Computed values

Compound, Symmetry, System, Theory, Remark, Result, measured
In2PAs, "P3m1, trigonal", -, DFT-PBEsol, -, G_Hill 28.13 GPa; polycrystalline Young's modulus (Hill) 72.93 GPa; C11 101.4 GPa; C12 44.83 GPa; C13 32.12 GPa; C33 116.0 GPa, -
AgNO2, "Imm2, orthorhombic", "Cd_Ag defect, 1/8 substitution", r²SCAN+D3(BJ), "doubtful: the moment doesn't fit the electron count, so bands are partly filled on this k-mesh", net μ_spin per cell 0.551 μB; largest local magnetic moment (spin contribution) 0.093 μB, -
MgZn4SSe4, R3m, "(11-20) surface, 6.0 Å film", DFT-PBEsol, -, surface energy 0.45 J m⁻², -
PbSe, "Cmcm, orthorhombic", -, rev-vdW-DF2, -, unit-cell edge length a 4.280 Å; unit-cell edge length b 11.99 Å; unit cell dimension c 4.474 Å; theoretical density 8.277 g/cm³; average nearest-neighbor distance 2.847 Å; mean interlayer distance 5.997 Å, "PbSe (clausthalite, Fm-3m): density 8.1 g/cm³ (288 K)"
SnGeS2, "Pmc21, orthorhombic", "2D form, 1-layer-thick film", DFT (LDA), doubtful, EA 3.43 eV, -
Pb3CdSe4, "R-3m, rhombohedral", -, DFT-PBEsol, -, unit-cell edge length a 4.237 Å; unit cell dimension c 41.34 Å, -
WMo2S6, "Cm, monoclinic", "neutral V_S defect (site 5 of 6), vs. pure elements, 27 atoms/cell", DFT-PBE, doubtful: it includes the strain energy of another functional's geometry, E_form 2.55 eV, -
Ga2TeSe, "Cm, monoclinic", "2D form, 2-layer stack", PBE+D3(BJ), doubtful, EA 3.91 eV, -
Rh2Bi, "Fm-3m, cubic", "neutral V_Bi defect, Rh-rich environment, 24 atoms per supercell", DFT-r2SCAN, -, E_form 3.23 eV, -
WSeTe, "P-3m1, trigonal", "neutral V_Te defect, 24 atoms/cell", HSE06@PBE, -, calculated widest band gap in the vicinity of the Fermi level 0.836 eV; calculated energy gap between occupied and unoccupied states 0.836 eV, -
W3Mo5N8, P3m1, -, SCAN, -, density of electronic states g(E) within roughly 0.4 eV on either side of the Fermi level 0.345 states/eV per atom, -
W2MoS5Se, Cm, -, DFT (LDA), -, effective mass of electrons 0.65 m0, -
α′-Ag3In, -, "Mg_Ag defect, 1/24 substitution", DFT-PBEsol, doubtful, energy of substitution -0.41 eV, -
CsLiTeO4, "I-4, tetragonal", "Ta_Te defect, 1/4 substitution", DFT-PBE, -, net μ_spin per cell 0.999 μB; largest local magnetic moment (spin contribution) 0.199 μB, -
GeSiO4, "I41md, tetragonal", -, TPSS, -, direction-averaged hole mass mh (harmonic mean) 1.246 m0, -
Pb3Zr2TiO9, "P3m1, trigonal", -, DFT-PBEsol, -, E_form -2.51 eV atom⁻¹, -
Mg2GeSiN4, "I-4, tetragonal", "neutral V_Mg defect (site 2 of 2), vs. pure elements, 40 atoms/cell", DFT-PBE, doubtful: it includes the strain energy of another functional's geometry, E_form 6.30 eV, -
SnGeSi6, Cm, -, DFT (LDA), -, G_Hill 58.01 GPa; polycrystalline Young's modulus (Hill) 142.0 GPa; alloy formation enthalpy from the C2/m parent compounds GeSi3 and SnSi3 3.790 meV per atom; νH 0.224; Vickers hardness (empirical model) 8.760 GPa; longitudinal acoustic velocity (polycrystalline average) 6.800 km s⁻¹, -
CrP, -, "(001)-cut slab, around 9 angstroms thick, outermost phosphorus swapped out for arsenic", DFT-PBEsol, -, net magnetic moment μ 0.43 Bohr magnetons per atom, -
Hf3TaS3Se5, "Pm, monoclinic", "2D form, 1-layer-thick film", MS2, -, density of electronic states g(E) within roughly 0.2 eV on either side of the Fermi level 0.292 states/eV per atom, -
rutile MnF2, "P42/mnm, tetragonal", "Fe_Mn defect, 1/8 substitution", DFT-PBEsol, -, net μ_spin per cell 0.999 μB; largest local magnetic moment (spin contribution) 4.515 μB, -
Hf2P3I3, Pm, "sheet, 3 layers", PBE+D3(BJ), doubtful, WF 4.15 eV, -
GaInSb2, "P3m1, trigonal", -, DFT-PBE, -, atomic volume 33.3 Å^3/atom, -
RbKLa2Te4, "C2/m, monoclinic", -, DFT-PBE, -, calculated electronic band gap 1.70 eV, -
Mg4ZnO5, "R-3m, rhombohedral", "In_Zn defect, 1/4 substitution", DFT (LDA), doubtful, net μ_spin per cell 0.000 μB; largest local magnetic moment (spin contribution) 0.000 μB, -
Hf3CN2, "C2/c, monoclinic", "F_N defect (site 1 of 2), 1/12 substitution", DFT-PBE, -, density of electronic states g(E) within roughly 0.4 eV on either side of the Fermi level 0.256 states/eV per atom, -
ZnSiAsBi, "R3m, rhombohedral", -, DFT-PBEsol, -, density of electronic states g(E) within roughly 0.2 eV on either side of the Fermi level 0.056 states/eV per atom, -
(111) alpha-Al surface, -, slab thickness = 11.7 Å, DFT-PBE, -, WF 4.10 eV, "work function 4.26 eV (fcc, (111) face, photoelectric)"
(100) SrCu2Ge2 surface, "I4/mmm, tetragonal", slab thickness = 8.4 Å, optB88-vdW, doubtful: it includes the strain energy of another functional's geometry, surface energy 1.06 J m⁻², -
(11-20) Pb2SSe surface, "R-3m, rhombohedral", slab thickness = 4.2 Å, LAK, -, calculated minimum direct energy gap 2.142 eV, "bulk PbS0.5Se0.5 (alloy, Fm-3m): band gap 0.33 eV (300 K)"
rock-salt PbTe, -, -, WC, -, calculated widest band gap in the vicinity of the Fermi level 0.707 eV; calculated energy gap between occupied and unoccupied states 0.707 eV, "band gap 0.31 eV (rock salt, 300 K)"
CsRbKCrF6, "F-43m, cubic", "neutral Cs_Rb defect, 40 atoms/cell", DFT-HSE06, -, calculated widest band gap in the vicinity of the Fermi level 5.984 eV; calculated energy gap between occupied and unoccupied states 5.984 eV; net μ_spin per cell 12 μB; largest local magnetic moment (spin contribution) 2.857 μB, -